| crystal | space group | method | remark | result | expt. |
|---|---|---|---|---|---|
| C3H6N8 | P-1 | r2SCAN+D3(BJ)-ATM | - | V/N 8.4 Å³/atom | volume = 8.57 Å³/atom (150 K, diffraction) |
| Ni3Zr2 | Cmce, #64 | r2SCAN | - | enthalpy of formation -0.38 eV atom⁻¹ | - |
| Ta2MoO6 | P-31m | vdW-DF2 | - | magnetic moment per atom 0.29 Bohr magnetons per atom | - |
| chalcopyrite CdGeAs2 | I-42d | SCAN0 | - | calculated E_g 1.29 eV | band gap = 0.53 eV (0 K) |
| hcp Co | P63/mmc | PBEsol | - | V/N 10.3 Å³/atom | volume = 11.08 Å³/atom (diffraction) |
| AgTi2 | Cmmm, #65 | HISS | - | calculated E_g 0.00 eV | - |
| Ag2Ta | Immm, #71 | vdW-DF-cx | doubtful: it includes the strain energy of another functional's geometry | enthalpy of formation 0.33 eV atom⁻¹ | - |
| HfInNb2 | P4/mmm, #123 | PBEsol | - | wavenumber of the lowest-lying optical phonon at the Brillouin zone centre (negative if imaginary) 112.1 cm^-1 | - |